Computed values

Calculations on NbMoPd [P4/nmm] (+1% biaxial strain in the (001) plane) with DFT (r2SCAN) (remark: without LO-TO splitting) yield a highest optical phonon frequency at Γ of 261 1/cm. Calculations on Pb4 Si1 Sn5 [#160] with PBEsol+D3(BJ) yield an average DOS within approximately ±0.2 eV of the Fermi level of 0.194 states/eV per atom. Calculations on Ni1 Se1 [#166] (lattice parameters set to NiTe values) with BEEF-vdW yield a calculated E_gap of 0.00 eV. With DFT (r2SCAN), we obtain for Gd2 Ge1 Ni2 Si1 [#187] a formation energy per atom of -0.74 eV/atom. Calculations on Al1 Mg2 Na1 S4 [#121] (+1.2% (100) biaxial strain) with r²SCAN+D3(BJ) yield a static k value of 6.3. Calculations on Pd1 W4 [#69] with rev-vdW-DF2 yield an average DOS within approximately ±0.2 eV of the Fermi level of 0.564 states/eV per atom. With hybrid DFT (HSE06), we obtain for Ir1 Ru1 Y1 [#74] (+3% (001) biaxial strain) a calculated E_gap of 0.00 eV. With hybrid DFT (HSE06), we obtain for Sr2AuSb [P4/mmm] an average DOS within approximately ±0.2 eV of the Fermi level of 0.247 states/eV per atom and an average electron speed at the Fermi level of 7.524 10⁵ m/s. With PET-MAD-S 1.6 (machine-learned potential), we obtain for Hf1 Pd2 Sb6 Ta3 [#42] a vt (polycrystal) of 2.249 km/s and a Debye temperature from elastic constants of 271.9 K. With hybrid DFT (HSE06), we obtain for Mn2Ge [P63/mmc] (+1% biaxial strain in the (0001) plane) a calculated E_gap of 0.00 eV. With hybrid DFT (HSE06), we obtain for Al1 Cu2 Si1 [#225] (remark: without LO-TO splitting) a highest optical phonon frequency at Γ of 220 1/cm. With MACE-MPA-0 (machine-learned potential), we obtain for AuCu [Pm-3m] an atomic volume of 15.1 Å^3/atom. In experiments on AuCu (P4/mmm), the volume is 14.39 Å³/atom (diffraction).